First-principles data

[r2SCAN] HgScAu2Si2 in Amm2, #38: calculated E_gap = 0.00 eV
[PBEsol] PtAlGe in F-43m, #216: volume per atom = 17.3 Å^3/atom
[r2SCAN+D3(BJ)] TiGeSi2O8 in Immm, #71: volume per atom = 8.8 Å^3/atom
[N12] ordered Ga0.2Al0.8Sb in Imm2, #44: volume per atom = 28.6 Å^3/atom
[HSE06] Ga2Te3 in P21/m: calculated E_gap = 0.55 eV; vs measured: Ga2Te3 (defect zincblende, F-43m): band gap 1.35 eV
[HSE06] CaPdAuGa2 in I-4m2, #119: DOS within ~0.2 eV of E_F = 0.350 states/eV per atom
[HSE06] InGa3N3Sb in P3m1, #156: DOS within ~0.2 eV of E_F = 0.111 states/eV per atom
[BLYP+D3(BJ)] SrCaNCl in R3m, #160: m_e* = 0.61 m_0
[PBEsol] wolframite-type gallium tantalate: elastic-constant Debye temperature T_D = 499.7 K
[PET-OMat-S (machine-learned potential)] Ru2PtCuAl2 in C2, #5: shear modulus (VRH average) = 76.89 GPa, isotropic Young's modulus in the Voigt–Reuss–Hill (VRH) scheme = 203.5 GPa, ν_H = 0.323, longitudinal sound velocity v_l (polycrystalline) = 5.377 km/s, polycrystalline transverse sound velocity = 2.747 km/s, elastic-constant Debye temperature T_D = 380.3 K
[MS-PBEl] KAlSe2 in I-42d, #122: heat of formation = -1.16 eV atom⁻¹
[EAM (force field)] Zr2Co2Ag in Immm, #71, +0.75% (001) biaxial strain (remark: doubtful: it relaxed to a cell whose proportions differ from the given one's by over 8%): strain energy per atom = 0.886 meV atom⁻¹, avg. in-plane stress (+ = tension) = 1.076 GPa
[SevenNet-l3i5 (machine-learned potential)] In2Ga2PSb3 in Cm, #8, under 3 GPa: lowest q = 0 optical phonon frequency ν_opt (minus sign if imaginary) = 37.41 cm^-1
[r2SCAN] K2TlGaSe6 in Cm, #8: heat of formation = -0.56 eV atom⁻¹
[DD-r2SCANH] wurtzite zinc telluride in P6_3mc, #186: calculated E_gap = 2.47 eV; vs measured: ZnTe (P63mc): band gap 2.3 eV (nanostructure, micro-photoluminescence of single nanowires at room temperature)
[r2SCAN] In3B2As5 in Imm2, #44: heat of formation = -0.05 eV atom⁻¹